DFT results

| crystal | symmetry | case | functional | remark | calculated band-gap energy [eV] | measured |
|---|---|---|---|---|---|---|
| Ni2CuIn2 | P-3m1 | ε_biax = +3% in the (0001) plane | r2SCAN | - | 0.00 | - |
| chalcopyrite zinc tin diarsenide | I-42d | - | HSE06 | - | 0.70 | band gap 0.67 eV |
| TiNb2S2Se4 | P3m1 | - | HSE06+D3(BJ) | - | 0.00 | - |
| Sc3ZnC | Cmcm | lattice parameters set to Sc3ZnO values | HSE06 | - | 0.00 | - |
| AgSbTe | Pnma | - | PBEsol | - | 0.00 | - |
| CrAu2 | I4/mmm | uniaxial strain ∥ [001]: +1.2% | PBEsol+DMFT | - | 0.00 | - |
| hafnium(IV) selenide | Pnma | - | LDA (VWN) | doubtful: the gap is so narrow that the bands may be crossed or inverted | 0.13 | HfSe2 (1T octahedral layered, P-3m1): band gap 1.13 eV |
| MnCo2InN | P4/mmm | +0.8% uniaxial strain along [001] | HSE06 | - | 0.00 | - |
| Ta2Pt2AlIn | P-4m2 | - | MS1 | - | 0.81 | - |
| Hf3VN | C2/m | - | mBEEF | - | 0.00 | - |
| Ni4AgPdSn8 | C2/m | ε_biax = -2% in the (001) plane | PBEsol | - | 0.00 | - |
| Hf2Sn | I4/mmm | (001) in-plane biaxial strain of +3%, no out-of-plane cell relaxation | HSE06 | - | 0.00 | - |
| TlCu7O4 | C2/m | - | GW (G₀W₀@PBEsol) | - | 0.77 | - |
| TaMnNiRh | I-4m2 | +1.5% uniaxial strain along [001], other dimensions held | HSE06 | doubtful: it relaxed to a cell whose proportions differ from the given one's by over 8% | 0.00 | - |
| tetrabromomethane | I-42m | at 1 GPa | SCAN+rVV10 | - | 2.71 | - |
| Pt3Ni3GeSi5 | P4mm | - | PBEsol | - | 0.00 | - |
| Sc4Ru3Pd | I4/mmm | - | HSE06 | - | 0.00 | - |
| C2N2Te2Se | Pnma | at 1 GPa | LDA | - | 0.93 | - |
| zircon-type lutetium orthoarsenate | - | - | HSE06 | - | 5.91 | - |
| LaPtSn2Si | I4mm | - | HSE06 | - | 0.00 | - |
| C4H6I2N2Zn | Cmcm | at 2 GPa | HSE06+D3 | - | 4.90 | - |
| ordered W0.75Mo0.25Si2 | Cmmm | - | TPSS | - | 0.00 | - |
| Hf6CdBi2 | P-62m | - | r2SCAN | - | 0.00 | - |
| MgGa6Al | P4/mmm | - | PBEsol | - | 0.00 | - |